Computed values

| Formula | Symmetry | expt. | Functional | B_0 [GPa] |
|---|---|---|---|---|
| zincblende cadmium selenide | F-43m | CdSe (wurtzite, P63mc): bulk modulus 53 GPa | SevenNet-l3i5 (machine-learned potential) | 45 |
| AlGaS3 | C2/m | - | DFT (PBEsol) | 79 |
| Al6AsP5 | P31m | - | SevenNet-l3i5 (machine-learned potential) | 83 |
| HgLi2Mg | P4/mmm | - | r2SCAN meta-GGA | 33 |
| diamond-cubic Ge | Fd-3m | bulk modulus 76.8 GPa | PW91 | 61 |
| Al3P2As | C222 | - | MACE-MPA-0 (machine-learned potential) | 94 |
| AlAs4Ga4P | I-4m2 | - | MACE-MPA-0 (machine-learned potential) | 72 |
| Pb4SiGe7 | P3m1 | - | PET-OMat-S (machine-learned potential) | 43 |
| Cu4Hf2Si8TiZr | I4mm | - | PET-MAD-S 1.6 (machine-learned potential) | 128 |
| rocksalt sodium fluoride | - | bulk modulus 48.2 GPa (298 K, adiabatic, from single-crystal elastic constants, ultrasonic) | DFT (PBE) | 46 |
| Mo3WO8 | P-6m2 | - | PET-OMAD-S+D3(BJ) (machine-learned potential) | 100 |
| Hf5N8Zr | I-4 | - | PET-OMat-S (machine-learned potential) | 141 |
| Mg3CdMn2O6 | Cm | - | PET-OMat-S (machine-learned potential) | 103 |
| NbO8TaV2 | Imm2 | - | PET-OMat-S (machine-learned potential) | 201 |
| B2NbO8Ta | I-4m2 | - | MACE-MPA-0+D3(BJ) (machine-learned potential) | 255 |
| SnSi2Ge3 | I-4m2 | - | MACE-MPA-0 (machine-learned potential) | 64 |